Within GGA-PBE, rock-salt LaS is found to have an incompressibility of 80 GPa. In experiments on it, the bulk modulus is 83 GPa (fcc).

Within GGA-PBE, CoAuC2Se2 [Pc, monoclinic] is found to have a unit-cell parameter a of 5.424 Å, a lattice parameter b of 5.626 Å, a unit-cell edge length c of 5.414 Å, a crystal density of 8.804 g/cm^3, an average nearest-neighbor distance of 1.997 Å and an angle β between the conventional lattice vectors a and c of 90.99 degrees.

Na3AsS4 [I-43m, cubic] was studied in r²SCAN, where its atomic volume equals 22 Å³/atom.

1T-TiTe2 [P-3m1, trigonal] was studied in optB88-vdW, where its atomic volume equals 28 Å³/atom. Experimentally, it has a volume of 26.76 Å³/atom (diffraction).